First-principles data

* SiS2, (110) slab, roughly 14 Å in thickness, outermost S sites occupied by Se: hybrid DFT (HSE06) electron affinity 3.93 eV
* α′-Ag3In (Pm-3m): BLYP (remark: doubtful) density of states within about 0.2 eV of the Fermi level 0.317 states/eV per atom
* rock-salt EuO, (110) facet, film 5.3 angstroms in thickness: DFT (PBEsol) (remark: doubtful) density of states within about 0.2 eV of the Fermi level 0.916 states/eV per atom, spin polarisation near the Fermi level 91.76 %
* Pd5La (P6/mmm, #191), neutral Pd vacancy (VPd) (8-fold site), supercell size: 36 atoms, chemical potential limit: La-rich: RPBE (remark: doubtful: it includes the strain energy of another functional's geometry) formation energy 0.12 eV
* Si3C2Ge (Imm2), (100) surface, 9.4 Å film: DFT (PBE) (remark: doubtful: it includes the strain energy of another functional's geometry) surface energy 1.32 J/m2
* Hf2Zr2SnS10 (P-3m1), neutral Li interstitial, 45-atom cell: DFT (r2SCAN) calculated gap between filled and empty levels 0.000 eV
* GaIn5N6 (P3m1), neutral N vacancy (site 5 of 6), 36-atom cell: DFT (PBE) mean outward shift of the defect site's first shell of neighbours -0.037 Å, largest shift of a host atom 0.185 Å
* Si9C (R3m, #160): DFT (PBEsol) density of states within about 0.4 eV of the Fermi level 0.084 states/eV per atom
* ordered Ge0.5Sn1.5SiN4 (Pm, #6): DFT (r2SCAN) (remark: doubtful: it includes the strain energy of another functional's geometry) energy of mixing from GeSi5N8 and GeSn5N8 in the Pm structure 71.92 meV/atom
* CsCl (Cmmm, #65), neutral Cs vacancy (VCs), -3% biaxial strain in the (110) plane, 32-atom supercell: r²SCAN+rVV10 calculated widest gap near the Fermi level 5.762 eV, calculated gap between filled and empty levels 0.000 eV [measured: undoped CsCl (Pm-3m): band gap = 8.3 eV]
* HfSn2S5Se (Cm): vdW-DF-cx electron effective mass 0.67 m_e
* Ni3CoSi8 (Fmmm, #69), neutral Ni on the Si site (NiSi), 24-atom supercell, elemental reference states: DFT (PBE) formation energy 0.19 eV
* FeCo (Imma, #74): MEAM (force field) volume 11.6 Å³/atom [measured: FeCo (Pm-3m): volume = 11.66 Å³/atom (diffraction)]
* YLaC2I2 (Cm, #8), free-standing 2D crystal, 2-layer: optB88-vdW (remark: doubtful) work function 4.68 eV
* Na3AsSe4 (P-421c, #114): DFT (PBEsol) formation energy -0.68 eV/atom
* CdCl2 (R-3m, #166), free-standing 2D crystal, 5-layer: r²SCAN+D3(BJ) cleavage energy 0.21 J/m2
* LuNi2Ge2 (I4/mmm), (100) surface, 8.1 Å film: DFT (r2SCAN) density of states within about 0.2 eV of the Fermi level 0.557 states/eV per atom
* Sn2GeTe6, sheet: DFT (PBE) work function 5.08 eV
* Ga2InPAs2 (P3m1, #156), (11-20) facet, film 4.0 angstroms in thickness: DFT (PBEsol) surface energy 0.50 J/m2
* Hg6SeTe5 (Cm, #8), (010) facet, film 20.5 angstroms in thickness: DFT (PBEsol) surface energy 0.19 J/m2
* In5AlP2As3Sb (Cm, #8): PET-MAD-S 1.6 (machine-learned potential) bulk modulus 58 GPa
* In2AlGaAs3Sb (Pm): MACE-MPA-0 (machine-learned potential) volume 28.0 Å³/atom
* RbCsS3 (Cmc21, #36): DFT (PBE) formation energy -0.83 eV/atom
* zinc-blende CdO, (110) facet, film 5.4 angstroms in thickness: DFT (r2SCAN) mean distance to the nearest neighbour 2.122 Å, distance between the film's outermost nuclei 3.601 Å, shortest distance between two atoms 2.087 Å